{"formula": "Ba₂NbIrO₆", "sg": "Fm3̄m, No. 225", "case": "Bi_Ba, 1 in every 8 substituted", "xc": "r²SCAN", "maximum local spin moment [μ_B]": 0.154}
{"formula": "MoAs₂", "sg": "Cmc2₁, No. 36", "xc": "PET-OMat-S (machine-learned potential)", "average volume per atom [A^3/atom]": 17.3, "lab value": "MoAs2 (C2): volume 16.77 Å³/atom (diffraction)"}
{"formula": "TiNiZnIn", "sg": "F4̄3m, No. 216", "case": "Ti_Ni[0], 32-atom simulation cell", "xc": "r²SCAN", "average outward relaxation of the first-neighbor shell around the defect [angstrom]": 0.086, "max. displacement of host atoms [angstrom]": 0.104}
{"formula": "Ta2AuAl", "sg": "I4/mmm", "xc": "GGA-PBEsol", "frequency of the lowest Γ-point optical mode (negative values denote imaginary frequencies) [cm^-1]": 99.14}
{"formula": "Ca₂Au₃Zn₄Al", "sg": "P4̄m2, No. 115", "case": "Va_Zn[0] (site 3 of 3), supercell size: 30 atoms, reference: pure elements", "xc": "HSE", "remark": "doubtful: it includes the strain energy of another functional's geometry", "formation energy E_f [eV]": 0.59}
{"formula": "Ir₂CoAl", "case": "thin film exposing the (112̄0) face, about 8 Å thick, with silver in place of the outermost aluminum", "xc": "GGA-PBEsol", "electronic density of states near the Fermi level (within about 0.2 eV) [states/eV per atom]": 1.125, "near-EF spin polarization [%]": -20.02, "maximum local spin moment [μ_B]": 1.565}
{"formula": "Ca3Zn4", "sg": "Immm", "case": "(010) surface, 8.8 Å film", "xc": "r2SCAN+rVV10", "work function [eV]": 3.17}
{"formula": "SrLaIr₂Ge₄(0 1 0) slab", "sg": "Amm2, No. 38", "case": "4.4-Å-thick slab", "xc": "HSE", "remark": "doubtful: it includes the strain energy of another functional's geometry", "γ_surf [J m-2]": 1.01}
{"formula": "fcc Au", "case": "Mg_Au, 1 in every 27 substituted", "xc": "PET-OMat-S (machine-learned potential)", "substitution energy E_sub [eV]": -1.84}
{"formula": "ZrTiSi2O8", "sg": "Cm", "case": "Hf substituting for Ti, 1 in 4", "xc": "r²SCAN", "cell length a [angstrom]": 12.03, "b [angstrom]": 3.655, "c-axis lattice parameter [angstrom]": 6.902, "average distance from the impurity site to the 5 nearest atoms [angstrom]": 2.053, "volume change per atom [%]": 1.326}
{"formula": "SrY₄In₅(1 1 0) slab", "sg": "P4/mmm, No. 123", "case": "5.3-Å-thick slab", "xc": "HISS", "remark": "doubtful: it includes the strain energy of another functional's geometry", "γ_surf [J m-2]": 0.83}
{"formula": "Mg₃Hf₂TiPd₆", "sg": "Cmmm, No. 65", "xc": "GGA-PBEsol", "remark": "doubtful: the cell and its end members may not have kept one structure", "ΔH_mix relative to MgHfPd₂ (P4/mmm) and MgTiPd₂ (P4/mmm) [meV atom⁻¹]": 6.205}
{"formula": "FeB₂O₄", "sg": "C2/c, No. 15", "case": "Cu_Fe, 1 in every 4 substituted", "xc": "r2SCAN+rVV10", "remark": "not the ground state", "theoretical largest energy gap near the Fermi level [eV]": 0.461, "theoretical HOMO-LUMO energy gap ΔEHL [eV]": 0.160}
{"formula": "TaMo₇W", "sg": "Imm2, No. 44", "xc": "SevenNet-0 (machine-learned potential)", "Voigt–Reuss–Hill shear modulus [GPa]": 30.33, "isotropic Young's modulus in the Voigt–Reuss–Hill (VRH) scheme [GPa]": 87.35, "highest phonon frequency at q = 0 for the cell used in the calculation [cm^-1]": 195.9, "ΔH_mix relative to TaW₈ (I4/mmm) and TaMo₈ (I4/mmm) [meV atom⁻¹]": -5.735, "Voigt-Reuss-Hill Poisson ratio ν_VRH": 0.440, "longitudinal wave speed cL in a polycrystal [km s⁻¹]": 4.894}
{"formula": "Tl₂HgSnTe₄", "sg": "I4̄2m, No. 121", "xc": "r²SCAN", "Voigt–Reuss–Hill shear modulus [GPa]": 11.74, "isotropic Young's modulus in the Voigt–Reuss–Hill (VRH) scheme [GPa]": 30.05, "C11 [GPa]": 33.19, "C12 [GPa]": 17.22, "C13 [GPa]": 13.76, "C33 [GPa]": 50.91}
{"formula": "Cs₃ClBr₂(101̄0) slab", "sg": "P3̄m1, No. 164", "case": "4.3-Å-thick slab", "xc": "HSE", "VBM depth below vacuum [eV]": 5.72}